First-principles data

HSE06 run on Mg3GeTa6O20 in Cmm2 finished: volume = 11 Å3/atom
r²SCAN run on AgNiO2 in Pmmn finished: volume = 11 Å3/atom [observed: AgNiO2 (R-3m): volume = 11.45 Å³/atom (diffraction)]
r²SCAN run on CrCoB8 in P2/m, No. 10 finished: volume = 7 Å3/atom
r²SCAN run on Au2Al3O6 in P-62m, No. 189 finished: volume = 12 Å3/atom
r2SCAN+U run on pyrochlore yttrium dititanate finished: volume = 12 Å3/atom [observed: volume = 11.70 Å³/atom (293 K, diffraction)]
r2SCAN+rVV10 run on GdFeSc30Te16Se32 in Fmm2, No. 42 finished: volume = 27 Å3/atom
r²SCAN run on Hf2Zr4Ru5Pd2Ag2 in I4/mmm, No. 139 finished: volume = 17 Å3/atom
r²SCAN run on CuTi40C10N25 in C2/m, No. 12, ISPIN = 1 finished: volume = 10 Å3/atom
r²SCAN run on In2Cr3O12 in R-3 finished: volume = 17 Å3/atom
r²SCAN run on Zr7Rh3B16 in R-3m, No. 166 finished: volume = 10 Å3/atom
r²SCAN run on La3Cu3Sn2Se2 in I2_13, No. 199 finished: volume = 23 Å3/atom
r²SCAN run on Ca2BiBr in I4_1/amd, No. 141 finished: volume = 33 Å3/atom
r²SCAN run on Ta2Si2N5 in P6_3/mmc, No. 194 finished: volume = 11 Å3/atom
r²SCAN run on SrHf2Ta4N10 in Amm2, No. 38 finished: volume = 13 Å3/atom
r²SCAN run on CaMg3ScO4N in R3m, No. 160 finished: volume = 11 Å3/atom
r²SCAN run on La3Fe2Sb6 in P2/c, No. 13 finished: volume = 27 Å3/atom